Sn2PtS3Se3 [P3m1, No. 156] was studied in r2SCAN+D3(BJ), where its theoretical max. energy gap near EF equals 0.478 eV and its theoretical E_gap (HOMO-LUMO) equals 0.478 eV.
Within HSE12s, wurtzite-stannite MgCu2SiS4 is found to have a theoretical max. energy gap near EF of 3.322 eV and a theoretical E_gap (HOMO-LUMO) of 3.322 eV. Experimentally, it has a band gap of 3.2 eV (orthorhombic).
SiGe [P1, No. 1] was studied in GFN1-xTB (tight binding), where its theoretical max. energy gap near EF equals 0.315 eV and its theoretical E_gap (HOMO-LUMO) equals 0.315 eV. When Si0.5Ge0.5 (alloy, amorphous) is measured, the optical gap is 1.43 eV (film, hydrogenated a-Si,Ge:H, about 50 at.% Ge, magnetron sputtered, Tauc plot).
Te substituting for Cl in Na3InCl6 [R-3] (1 in 18) was studied in AM05, where its theoretical max. energy gap near EF equals 2.005 eV and its theoretical E_gap (HOMO-LUMO) equals 0.309 eV.
Within DD-r2SCANH, Pb_Sn (site 1 of 2) in HfZrSn2Se8 [P3m1, No. 156] (site fraction 1/6) is found to have a theoretical max. energy gap near EF of 0.997 eV and a theoretical E_gap (HOMO-LUMO) of 0.997 eV.
Neutral V_La in LaLuAl2O6 [Imm2, No. 44] (40-atom simulation cell) was studied in r2SCAN, where its theoretical max. energy gap near EF equals 4.726 eV and its theoretical E_gap (HOMO-LUMO) equals 0.000 eV.
Neutral V_H in Li4RuH6 [R-3c, No. 167] (44-atom simulation cell) was studied in HSE06, where its theoretical max. energy gap near EF equals 1.679 eV, its theoretical E_gap (HOMO-LUMO) equals 1.679 eV, its total magnetic moment per cell equals 1 μB and its maximum spin magnetic moment on a single atom equals 0.178 μB.
Cd substituting for Zn in Na2ZnSnTe4 [I-4] (1 in 4) was studied in r2SCAN, where its theoretical max. energy gap near EF equals 1.592 eV and its theoretical E_gap (HOMO-LUMO) equals 1.592 eV.
Within HSE06, Ni_Mg in calcium titanate-type magnesium aluminum oxide (site fraction 1/6) is found to have a theoretical max. energy gap near EF of 4.839 eV, a theoretical E_gap (HOMO-LUMO) of 4.839 eV, a total magnetic moment per cell of 2 μB and a maximum spin magnetic moment on a single atom of 1.714 μB.
Neutral V_Pb in SrPbTi2O6 [C2/m, No. 12] (40-atom simulation cell) was studied in DD-r2SCANH, where its theoretical max. energy gap near EF equals 2.974 eV and its theoretical E_gap (HOMO-LUMO) equals 2.974 eV. As measured, Pb0.5Sr0.5TiO3 (alloy) has an optical gap of 3.55 eV (film).
Within HSE06, As_Te (site 2 of 3) in Cd2ZnTe3 [Cc, No. 9] (site fraction 1/18) is found to have a theoretical max. energy gap near EF of 1.601 eV and a theoretical E_gap (HOMO-LUMO) of 0.000 eV.
Mo2RuSe4 [P-1] was studied in HSE06, where its theoretical max. energy gap near EF equals 0.958 eV and its theoretical E_gap (HOMO-LUMO) equals 0.958 eV. As measured, Mo2RuSe4 (Chevrel phase, R-3) has a band gap of 1.3 eV.
Within B1WC, Pd_Si in zirconium orthosilicate (ZrSiO4) [I4_1/amd, No. 141] (site fraction 1/6) is found to have a theoretical max. energy gap near EF of 2.563 eV and a theoretical E_gap (HOMO-LUMO) of 2.139 eV. As measured, undoped ZrSiO4 (I41/amd) has a band gap of 7.1 eV (estimate from synchrotron-excited luminescence spectra).
Neutral S_Pb (next to 5 S and 1 Se) in Pb4S3Se [Fmm2, No. 42] (32-atom simulation cell) was studied in HSE06, where its theoretical max. energy gap near EF equals 0.486 eV, its theoretical E_gap (HOMO-LUMO) equals 0.146 eV, its total magnetic moment per cell equals 2 μB and its maximum spin magnetic moment on a single atom equals 0.606 μB.
Within AK13, Be_Cd in chalcopyrite cadmium germanium diphosphide [I-42d, No. 122] (site fraction 1/8) is found to have a theoretical max. energy gap near EF of 1.574 eV and a theoretical E_gap (HOMO-LUMO) of 1.574 eV. When undoped CdGeP2 (chalcopyrite, I-42d) is measured, the band gap is 1.8 eV (298 K).
Within rev-vdW-DF2+U, As substituting for Se in MgZnSeTe [R3m] (1 in 7) is found to have a theoretical max. energy gap near EF of 1.706 eV and a theoretical E_gap (HOMO-LUMO) of 0.000 eV.
Neutral Ga_Bi in BiGaO3 [Cm, No. 8] (30-atom simulation cell) was studied in rMS-RPBEl, where its theoretical max. energy gap near EF equals 2.884 eV and its theoretical E_gap (HOMO-LUMO) equals 2.884 eV.
Sn_Bi (8-fold site) in Ba2MgBi2 [Cmc2_1, No. 36] (site fraction 1/12) was studied in mTASK, where its theoretical max. energy gap near EF equals 1.559 eV and its theoretical E_gap (HOMO-LUMO) equals 0.000 eV.
Within SCAN+rVV10, β-gallium monosulfide [P6_3/mmc, No. 194] is found to have a theoretical max. energy gap near EF of 1.845 eV and a theoretical E_gap (HOMO-LUMO) of 1.845 eV. In the lab, it shows a band gap of 2.4 eV (approximate).
Within HISS+SOC, a neutral Cd interstitial in Cd4S3Se [Pm] (32-atom cell) is found to have a theoretical max. energy gap near EF of 1.338 eV and a theoretical E_gap (HOMO-LUMO) of 1.062 eV.
Within PBEsol, Pb_Nb in rhombohedral potassium niobium oxide [R3m, No. 160] (site fraction 1/7) is found to have a theoretical max. energy gap near EF of 2.360 eV and a theoretical E_gap (HOMO-LUMO) of 0.000 eV.
As_Te (site 6 of 6) in Cd5Zn2STe6 [P1, No. 1] (site fraction 1/12) was studied in HSE06, where its theoretical max. energy gap near EF equals 1.453 eV and its theoretical E_gap (HOMO-LUMO) equals 0.000 eV.
In substituting for Cd (site 1 of 3) in Cd3ZnSSe3 [Pm] (1 in 12) was studied in PBEsol, where its theoretical max. energy gap near EF equals 0.484 eV and its theoretical E_gap (HOMO-LUMO) equals 0.000 eV.
Within HSE06+D3, a neutral Hg vacancy (site 2 of 2) in Hg3ZrSe2Cl6 [P21/c] (24-atom cell) is found to have a theoretical max. energy gap near EF of 1.934 eV, a theoretical E_gap (HOMO-LUMO) of 1.934 eV, a total magnetic moment per cell of 2 μB and a maximum spin magnetic moment on a single atom of 0.544 μB.
Within HSE06, Ca_Ba (6-fold site) in palmierite-type Ba3Nb2O8 [R-3m, No. 166] (site fraction 1/12) is found to have a theoretical max. energy gap near EF of 5.968 eV and a theoretical E_gap (HOMO-LUMO) of 5.968 eV.
Within HSE06+D3(BJ), Y2H2ClI3 [P3m1] is found to have a theoretical max. energy gap near EF of 3.870 eV and a theoretical E_gap (HOMO-LUMO) of 3.870 eV.
MgAg2SiTe4 [I-42m, No. 121] was studied in PBEsol, where its theoretical max. energy gap near EF equals 0.559 eV and its theoretical E_gap (HOMO-LUMO) equals 0.559 eV.
Neutral V_B in K3BP2 [C2/c, No. 15] (24-atom simulation cell) was studied in HISS, where its theoretical max. energy gap near EF equals 1.090 eV, its theoretical E_gap (HOMO-LUMO) equals 1.090 eV, its total magnetic moment per cell equals 1 μB and its maximum spin magnetic moment on a single atom equals 0.195 μB.
S substituting for Se (3-fold site) in a sheet of As2Se3 (1 in 27) was studied in HSE06, where its theoretical max. energy gap near EF equals 1.239 eV and its theoretical E_gap (HOMO-LUMO) equals 1.239 eV.
Neutral Se_W in WSSe [Pnnm, No. 58] (24-atom simulation cell) was studied in MGGAC, where its theoretical max. energy gap near EF equals 0.503 eV and its theoretical E_gap (HOMO-LUMO) equals 0.185 eV. In experiments on WSSe (P3m1), the optical gap is 1.9 eV (film, 1 layer, 0 K, photoluminescence).
Neutral Te_Se in Cd2ZnSeTe2 [I-4m2, No. 119] (30-atom simulation cell) was studied in MN15, where its theoretical max. energy gap near EF equals 2.420 eV and its theoretical E_gap (HOMO-LUMO) equals 2.420 eV.
Within OFR2, Na10Pd5S9O [Cm, No. 8] (dopants close together) is found to have a theoretical max. energy gap near EF of 1.010 eV and a theoretical E_gap (HOMO-LUMO) of 1.010 eV.